DFT results

- γ-Nb4N3 in I4/mmm: PBE length of lattice vector a 4.400 angstrom, lattice parameter c 8.651 angstrom, mass density 8.203 g cm⁻³, mean distance to the closest neighbouring atom 2.178 angstrom, min. Nb–1NN distance 2.163 angstrom, d_max from Nb to its first coordination shell 2.200 angstrom; vs experiment: a = 4.386, c = 8.683 Å (γ); NbN0.75 (alloy, γ, I4/mmm): density 8.32 g/cm³ (pycnometric)
- ordered InP0.6As0.4 in I-4m2, No. 119: PBEsol ΔEf -0.20 eV atom⁻¹
- BiHgO2 in C2/m, No. 12: r2SCAN (remark: doubtful: it includes the strain energy of another functional's geometry) ΔE relative to P63/mmc -192.0 meV/atom
- Ga2AlPAs2 in Imm2, No. 44: PBEsol bulk modulus 76 GPa
- NaPF6 in R-3: PBEsol (remark: doubtful) length of lattice vector a 5.169 angstrom
- ordered SnS0.75Se1.25 in P3m1, No. 156, lattice fixed to that of Mo4S3Se5: LDA (remark: doubtful) electronic density of states near the Fermi level (within about 0.4 eV) 0.625 states/eV per atom
- ScAuI4 in C2/m, No. 12, at a pressure of 3 GPa: PBE+D3(BJ) calculated minimum direct energy gap 0.227 eV
- Ta2O5 in Pmmn, No. 59, biaxially strained by +1% in the (100) plane, cell otherwise fixed: PBE electron effective mass 0.48 mₑ
- Zn5CoO6 in P3m1, No. 156, biaxial ε∥ = -1%, (0001) plane: PBE (remark: doubtful) electronic density of states near the Fermi level (within about 0.4 eV) 0.108 states/eV per atom, spin polarization near the Fermi level -77.75 %
- Bi2Se in P-3m1: PBE+D3 cell volume per atom 31.4 Å³ per atom
- Ga16Co3Gd4 in P4/mmm, No. 123: PBE+U length of lattice vector a 6.067 angstrom, lattice parameter c 11.20 angstrom
- Ag4Sc in I4/m, No. 87, at a pressure of 8 GPa: WC N(EF) 0.327 states/eV per atom
- La3AlO6 in Cm: MACE-MPA-0 (machine-learned potential) bulk modulus 97 GPa
- In6AlSb7 in R3: PBE length of lattice vector a 12.30 angstrom, lattice parameter c 11.39 angstrom, mass density 5.237 g cm⁻³, mean distance to the closest neighbouring atom 2.810 angstrom, min. Al–1NN distance 2.714 angstrom, d_max from Al to its first coordination shell 2.718 angstrom
- Hf3ZrO8 in P-4m2, +1.6% biaxial strain in the (100) plane: PET-MAD-S 1.6 (machine-learned potential) cell volume per atom 11.4 Å³ per atom
- RuCuAl2 in P4/mmm: PBEsol length of lattice vector a 3.040 angstrom, lattice parameter c 5.657 angstrom, mass density 6.943 g cm⁻³, mean distance to the closest neighbouring atom 2.562 angstrom
- Co in Fd-3m, No. 227: PBE bulk modulus 188 GPa; vs experiment: Co (P63/mmc): bulk modulus 191 GPa
- β-MgCl2 in P-3m1: r²SCAN+D3(BJ) (remark: doubtful) lattice parameter c 5.828 angstrom; vs experiment: a = 3.641, c = 5.927 Å (diffraction)
- ordered BaHf0.25Zr0.25Ti0.5O3 in Amm2, No. 38, biaxial ε∥ = -2%, (100) plane: r2SCAN (remark: doubtful) hole effective mass (harmonic mean over directions) 1.309 mₑ
- GaSc2N3 in P-3m1, No. 164: PBEsol calculated VBM–CBM gap 0.72 eV
- Hf3Mn3YGe6 in P6mm, No. 183: PET-OMat-S (machine-learned potential) lowest q = 0 optical phonon frequency ν_opt (minus sign if imaginary) 26.40 cm⁻¹
- Sc3Y3AlN7 in Cm: r2SCAN ΔEf -1.90 eV atom⁻¹
- Al2NP in P-4m2, No. 115: LDA bulk modulus 130 GPa
- ordered Sn0.5Ge0.5Se2 in Cmmm, No. 65: PBEsol (remark: doubtful: it includes the strain energy of another functional's geometry) ΔEf -0.04 eV atom⁻¹
- ordered In0.25Ga0.75N in Amm2, No. 38, biaxial ε∥ = -1.5%, (010) plane: PBE length of lattice vector a 3.252 angstrom, unit-cell parameter b 6.683 angstrom, lattice parameter c 9.241 angstrom, mass density 6.284 g cm⁻³, mean distance to the closest neighbouring atom 1.978 angstrom, min. N–1NN distance 1.935 angstrom
- Zn2MgSeTe2 in Imm2, No. 44, biaxial ε∥ = -1.6%, (001) plane: PET-OMat-S+D3(BJ) (machine-learned potential) cell volume per atom 27.3 Å³ per atom
- NaLiS2 in P3m1: PBEsol+D3(BJ) energy difference ΔE with respect to the P63/mmc ordered configuration 15.47 meV/atom
- ordered Mg0.5Zn0.5O in P3m1, No. 156, P3m1 ordered phase, 17% dissimilar pairs: PBEsol+D3(BJ) calculated VBM–CBM gap 1.38 eV; vs experiment: Mg0.5Zn0.5O (alloy): band gap 4.5 eV (film, metastable solid solution)
- AlGaO3 in Cm, No. 8, biaxial ε∥ = +1%, (001) plane: SevenNet-l3i5 (machine-learned potential) cell volume per atom 10.4 Å³ per atom
- NiCo7Si8 in R3, No. 146, biaxial ε∥ = +1.5%, (0001) plane: PBEsol cell volume per atom 10.8 Å³ per atom
- A-La2O3, under uniaxial strain of -2% in the [0001] direction: PBE+D3(BJ) electron effective mass 1.41 mₑ
- ordered In0.5Ga0.5S in P-6m2, No. 187: PET-OMat-S+D3(BJ) (machine-learned potential) bulk modulus 35 GPa